We ran HSE06 hybrid DFT on wadsleyite (Mg2SiO4) (Imma) and found that its computed band gap is 6.66 eV. As measured, Mg2SiO4 (forsterite, Pnma) has a band gap of 8.7 eV (300 K, normal-incidence specular reflectance).

We ran G0W0 with spin-orbit coupling on triclinic Al3 Be2 Li3 S10 Zn2 (P1, no. 1) and found that its computed band gap is 5.45 eV.

We ran HSE06 hybrid DFT on monoclinic O4 Rh1 Ta1 (P2, no. 3) and found that its computed band gap is 2.89 eV.

When hexagonal Co2 Ir3 Zn3 (P-6m2, no. 187) is calculated with r2SCAN meta-GGA, the computed band gap is 0.00 eV.

We ran HSE06 hybrid DFT on monoclinic Au1 Bi9 Nb4 O36 W4 (Pm, no. 6) and found that its computed band gap is 2.14 eV.

When tetragonal Co2 Ge1 Te1 Ti2 (P-4m2, no. 115) is calculated with DD-r2SCANH with spin-orbit coupling, the computed band gap is 1.36 eV.

We ran HSE06 hybrid DFT on hexagonal As3 O12 Pb4 Rb1 (P6<sub>3</sub>, no. 173) and found that its computed band gap is 4.65 eV.

When rhombohedral Bi1 La3 Se3 (R3c, no. 161) is calculated with HSE06 hybrid DFT, the computed band gap is 0.85 eV.

We ran HSE06 hybrid DFT on hexagonal Li1 Sb1 Sr2 Te1 (P6<sub>3</sub>/mmc, no. 194) and found that its computed band gap is 1.69 eV.

We ran HSE06 hybrid DFT on orthorhombic Mo1 S4 W1 (Pmma, no. 51) and found that its computed band gap is 1.42 eV. In the lab, Mo1 S4 W1 (alloy, P63/mmc) shows a band gap of 1.4 eV (photoluminescence at ambient conditions).

When rhombohedral Ga1 In1 Te2 (R3m, no. 160) is calculated with HSE06 hybrid DFT, the computed band gap is 1.07 eV.

When orthorhombic Tc1 V2 (Cmmm, no. 65) is calculated with r2SCAN meta-GGA, the computed band gap is 0.00 eV.